Simulation summary

Crystal, Symmetry, Case, Method, Remark, Result, experiment
scandium-doped wurtzite AlN (25% of cation sites), -, "(0001) layer biaxially strained by +3%, one Al36Sc12N48 quasirandom cell, no configurational averaging", r2SCAN+rVV10, not checked against measurements, lattice constant a 3.317 Å; c-axis length 4.822 Å, -
indium-doped wurtzite Al0.83Sc0.17N (16.7% of cation sites), -, "no applied stress, one SQS realization with cell contents Al32Sc8In8N48", r2SCAN meta-GGA, not checked against measurements, lattice constant a 3.248 Å; c-axis length 5.154 Å, -
KGa, "Pnma, No. 62", a > c > b, r2SCAN meta-GGA, -, a 10.049 Å; b 4.471 Å; unit cell dimension c 6.394 Å, -
GaAs (gallium(III) arsenide), "F-43m, No. 216", "hydrostatic stress fixed at σ_h = 2 GPa, tensile", RPBE, -, a 5.883 Å, "GaAs (zincblende, F-43m) at ambient pressure: a = 5.65 Å (298 K)"
wurtzite AlN with Hf on 6.25% of the cation sites and compensating vacancies on 2.08% of the cation sites, -, "(0001) film at +3% biaxial strain, one quasi-random Al44Hf3N48 cell", r2SCAN+rVV10, not checked against measurements, lattice constant a 3.233 Å; c-axis length 4.881 Å, -
polar o-HfO2 with 6.25% of the cations replaced by Lu and 1.56% of the O sites left vacant as compensation, -, "(001) layer biaxially strained by 0%, one Hf30Lu2O63 quasirandom cell, no configurational averaging", DFT-LDA, not checked against measurements, lattice constant a 5.188 Å; lattice parameter b 4.987 Å; c-axis length 5.021 Å, -
boron-doped wurtzite Al0.67Sc0.33N (8.33% of cation sites), -, "(0001) layer biaxially strained by +2%, one Al28Sc16B4N48 quasirandom cell, no configurational averaging", r2SCAN+rVV10, not checked against measurements, lattice constant a 3.310 Å; c-axis length 4.788 Å, -
polar o-Hf0.5Zr0.5O2 with 12.5% of the cations replaced by Sm and 3.12% of the O sites left vacant as compensation, -, "no applied stress, one SQS realization with cell contents Hf14Zr14Sm4O62", r2SCAN+rVV10, not checked against measurements; the polar phase is strongly distorted, lattice constant a 5.229 Å; lattice parameter b 5.110 Å; c-axis length 5.145 Å, -
wurtzite GaN with Mg on 8.33% of the cation sites and Ta on 4.17% of the cation sites, -, "stress-free, one quasi-random Ga42Mg4Ta2N48 cell", DFT-LDA, not checked against measurements, lattice constant a 3.179 Å; c-axis length 5.157 Å, -
layered hexagonal (held flat) AlN with Er on 33.3% of the cation sites, -, "stress-free, one quasi-random Al32Er16N48 cell", DFT-LDA, not checked against measurements, lattice constant a 3.489 Å; c-axis length 4.450 Å, -
MgCu2-type Al2La, -, -, r2SCAN meta-GGA, -, a 8.134 Å, a = 8.149 Å (powder XRD)
half-Heusler MgPdSb, -, -, DFT (PBEsol), -, a 6.267 Å, "a = 6.284 Å (polycrystal, powder XRD)"
180° wall between polar domains on the (11-20) plane of wurtzite Al0.750Sc0.125B0.125N, -, "armchair inversion domain boundary, single random configuration of 240 sites", r2SCAN+rVV10, -, a-axis lattice constant of the single-domain state 3.115 Å; c (single domain) 4.867 Å, -
Zr5AgPb3, "P63/mcm, No. 193", -, r2SCAN meta-GGA, -, a 8.839 Å; unit cell dimension c 5.975 Å, -
perovskite SrTiO3:Ba (1 Ba_Sr per 4 f.u.), -, "(001) film, 0% epitaxial strain, Pm phase, pseudocubic setting a ≤ b", DFT (PBEsol), not checked against measurements; for one orientation of the dopants, a 3.918 Å; b 3.918 Å; cell length c 3.916 Å; volume per formula unit 60.11 Å^3; average cation–anion–cation bond angle between linked octahedra 174.8 deg; maximum deviation from 90° of the angles between lattice vectors 0.1 deg, -
"(Al, V) co-doped rutile TiO2 with 1 Al and 1 V on Ti sites in 8 formula units", -, "lowest in energy of the arrangements tried, relaxed to σ_ij = 0, P1 space group, indexed on the ideal rutile cell with a ≤ b", DFT-LDA, not checked against measurements, a 4.533 Å; b 4.535 Å; cell length c 2.896 Å; volume per formula unit 29.76 Å^3; maximum deviation from 90° of the angles between lattice vectors 0.7 deg, -
"TiO2:Sc (rutile, 2 Sc_Ti + 1 V_O in 8 f.u.)", -, "most stable configuration found, (001)-oriented film, +2% in-plane biaxial strain, Imm2 symmetry, axes of the ideal rutile cell (a ≤ b)", DFT (PBEsol), not checked against measurements, a 4.743 Å; b 4.743 Å; cell length c 3.007 Å; volume per formula unit 33.75 Å^3; maximum deviation from 90° of the angles between lattice vectors 3.8 deg, -
polar o-Hf0.25Zr0.75O2 with 3.12% of the cations replaced by Ca and 1.56% of the O sites left vacant as compensation, -, "no applied stress, one SQS realization with cell contents Zr24Hf7CaO63", DFT-LDA, not checked against measurements, lattice constant a 5.207 Å; lattice parameter b 5.011 Å; c-axis length 5.043 Å, -
perovskite-structured CaHfO3, -, "coherently strained (111) film, biaxial ε_∥ = +2%, P21/c symmetry, referred to pseudocubic axes with c ≥ b ≥ a", r2SCAN+rVV10, not checked against measurements, a 3.992 Å; b 3.992 Å; cell length c 4.023 Å; volume per formula unit 64.04 Å^3; average cation–anion–cation bond angle between linked octahedra 146.7 deg; maximum deviation from 90° of the angles between lattice vectors 1.8 deg, -
anatase-phase TiO2 in which 1 In and 1 Sb replace Ti atoms in a cell of 8 formula units, -, "lowest-energy configuration found, zero stress, space group P1, axes of the ideal anatase cell with a ≤ b", DFT-LDA, not checked against measurements, a 3.774 Å; b 3.797 Å; cell length c 9.805 Å; volume per formula unit 35.13 Å^3; maximum deviation from 90° of the angles between lattice vectors 0.1 deg, -
rock salt AlN with Zn on 12.5% of the cation sites and Zr on 12.5% of the cation sites, -, "stress-free, one quasi-random Al36Zn6Zr6N48 cell", r2SCAN meta-GGA, not checked against measurements, lattice constant a 4.176 Å, -
planar-constrained hexagonal h-GaN with 25% of the cations replaced by Dy, -, "no applied stress, one SQS realization with cell contents Ga36Dy12N48", DFT-LDA, not checked against measurements, lattice constant a 3.453 Å; c-axis length 4.714 Å, -
planar-constrained hexagonal h-Al0.75Sc0.25N with 50% of the cations replaced by Ga, -, "no applied stress, one SQS realization with cell contents Ga24Sc12Al12N48", DFT-LDA, -, lattice constant a 3.385 Å; c-axis length 4.410 Å, -
w-GaN with Be at 6.25% of the metal sites and charge-balancing vacancies at 2.08% of the N sites, -, "no applied stress, one SQS realization with cell contents Ga45Be3N47", DFT-LDA, not checked against measurements, lattice constant a 3.138 Å; c-axis length 5.127 Å, -
polar o-HfO2 with 9.38% of the cations replaced by Ba and 4.69% of the O sites left vacant as compensation, -, "no applied stress, one SQS realization with cell contents Hf29Ba3O61", DFT-LDA, not checked against measurements; a more distorted form of the stress-free polar phase is lower, lattice constant a 5.226 Å; lattice parameter b 5.008 Å; c-axis length 5.084 Å, -
polar o-Hf0.5Zr0.5O2 with 3.12% of the cations replaced by Cd and 1.56% of the O sites left vacant as compensation, -, "no applied stress, one SQS realization with cell contents Zr16Hf15CdO63", DFT (PBEsol), not checked against measurements, lattice constant a 5.243 Å; lattice parameter b 5.036 Å; c-axis length 5.076 Å, -
gadolinium-doped wurtzite AlN (8.33% of cation sites), -, "(0001) layer biaxially strained by -3%, one Al44Gd4N48 quasirandom cell, no configurational averaging", DFT-LDA, not checked against measurements, lattice constant a 3.057 Å; c-axis length 5.106 Å, -
"(Mg, Hf)-codoped w-AlN with Mg on 16.7% and Hf on 16.7% of cation sites", -, "(0001) layer biaxially strained by -3%, one Al32Mg8Hf8N48 quasirandom cell, no configurational averaging", r2SCAN meta-GGA, not checked against measurements, lattice constant a 3.142 Å; c-axis length 5.184 Å, -
wurtzite AlN with Mg on 8.33% of the cation sites and Hf on 8.33% of the cation sites, -, "(0001) film at -1% biaxial strain, one quasi-random Al40Mg4Hf4N48 cell", r2SCAN+rVV10, not checked against measurements, lattice constant a 3.139 Å; c-axis length 5.036 Å, -
CsCl-type HfRu, -, -, DFT (PBEsol), -, a 3.209 Å, a = 3.233 Å (diffraction)
polar o-phase (Pca21) Hf0.25Zr0.75O2 containing uncompensated O vacancies at a site concentration of 3.12%, -, "no applied stress, one SQS realization with cell contents Zr24Hf8O62", HSE06 hybrid DFT, not checked against measurements, lattice constant a 5.259 Å; lattice parameter b 5.053 Å; c-axis length 5.062 Å, -
B3-type GaN with Sc at 37.5% cation-site occupancy, -, "no applied stress, one SQS realization with cell contents Ga30Sc18N48", r2SCAN+rVV10, -, lattice constant a 4.630 Å, -